Computed values

We ran r2SCAN meta-GGA on Fe2NiSi6 (Cmmm) and found that its net magnetic moment μ is 0.0 μB per atom.
We ran r2SCAN+U+rVV10 on Pb5Fe2O7Cl2 (I4/mmm) and found that its atomic volume is 17 Å³ per atom.
When K3CoF6 (P2/m) is calculated with r2SCAN+U, the maximum local magnetic moment is 3.16 Bohr magnetons, the saturation magnetisation μ_0M_s is 0.00 T and the E(lowest non-FM order) − E(FM) is -1 meV per magnetic atom.
When Li2MgBeH6 (P21/m) is calculated with r2SCAN meta-GGA, the crystallographic density D_x is 1.05 g/cm³, the decomposition energy ΔE_d (compound minus competing phases) is 53 meV/atom and the cohesive energy (E_coh) is 2.54 eV/atom.
We ran r2SCAN+U on Na3CrF6 (Fm-3m) and found that its crystallographic density D_x is 2.98 g/cm³.
Measurements on MgGa (I41/a) find a volume of 19.16 Å³/atom (diffraction). When MgGa (I41/a) is calculated with DFT (PBE), the atomic volume is 20 Å³ per atom.
We ran r2SCAN meta-GGA on Ca2IrO4 (Pbam) and found that its net magnetic moment μ is 0.0 μB per atom.
We ran r2SCAN+U on Na2Ti2O5 (Fdd2) and found that its atomic volume is 16 Å³ per atom.